Formula  Space group  Case  Method  Result  experimental value
Ti3MoRu2  Cmmm  -  PET-OMAD-S (machine-learned potential)  bulk modulus 189 GPa  -
AuCoS$_2$  R$\bar{3}$m  -  r2SCAN meta-GGA  energy of formation -0.47 eV/atom  -
AgNi$_2$Cu$_3$  P6/mmm  -  HSE12s  lowest optical phonon at the zone centre (negative if imaginary) -78.47 cm⁻¹  -
ordered Zn$_2$PbSe$_2$Te$_{0.5}$S$_{0.5}$  Cm  -  r2SCAN meta-GGA  mean electron mass 0.49 m_e  -
Ru  -  -  DFT-LDA  volume 13.1 Å³/atom  volume 13.57 Å³/atom (diffraction)
ordered Rb$_{0.5}$K$_{0.5}$LiSe  P4mm  +1.5% biaxial strain in the (110) plane  r2SCAN meta-GGA  volume 26.2 Å³/atom  -
Cs3At2IBr3Cl3  Cm  -  DFT (PBEsol)  bulk modulus 11 GPa  -
HfSe2Cl2  P-1  -  rVV10  volume 25.5 Å³/atom  -